BeHF [I212121, orthorhombic], (100)-plane biaxial strain: -2% by DFT-r2SCAN => V/N 10.0 Å³ per atom
B1 PbS by DFT (LDA) => V/N 25.1 Å³ per atom [expt.: volume = 25.91 Å³/atom (150 K, diffraction)]
NbPdGe [P63/mmc, hexagonal] by rSCAN => V/N 15.8 Å³ per atom
Cs2HgClBr3 [Immm, orthorhombic], (100)-plane biaxial strain: -0.5% by DFT-PBEsol => V/N 37.1 Å³ per atom
GdIr3Pt2 [P6/mmm] by DFT-HSE06 => V/N 17.4 Å³ per atom
Mg3Y6Al2In [Immm, orthorhombic] by DFT-HSE06 => V/N 25.4 Å³ per atom
MgLaPd2Ge [I-4m2, tetragonal] by DFT-PBEsol => V/N 19.9 Å³ per atom
Li4Ta3NbO12 [Im-3m, cubic] by SevenNet-0 (machine-learned potential) => V/N 12.5 Å³ per atom
In2Ga2AsP2Sb [P2], -2% biaxial strain in the (100) plane by DFT-PBEsol => V/N 24.9 Å³ per atom
Ba2ScSbO6 [Fm-3m, cubic] by TPSS => V/N 14.0 Å³ per atom
CdZn2Se3 [P3m1], at 3 GPa by DFT-r2SCAN => V/N 23.6 Å³ per atom
Sc2ZrN3 [Immm, orthorhombic] by r2SCAN+rVV10 => V/N 11.6 Å³ per atom
Mg2BC2 [I4/mmm] by MACE-MPA-0 (machine-learned potential) => V/N 11.7 Å³ per atom
Sc2AsBi [P63/mmc], at 1.5 GPa by TM => V/N 22.8 Å³ per atom
HgTe [P3221, trigonal] by DFT (LDA) => V/N 28.6 Å³ per atom [expt.: HgTe (F-43m): volume = 34.01 Å³/atom (diffraction)]
HfPt2Ag [P4/mmm, tetragonal] by mBEEF => V/N 16.5 Å³ per atom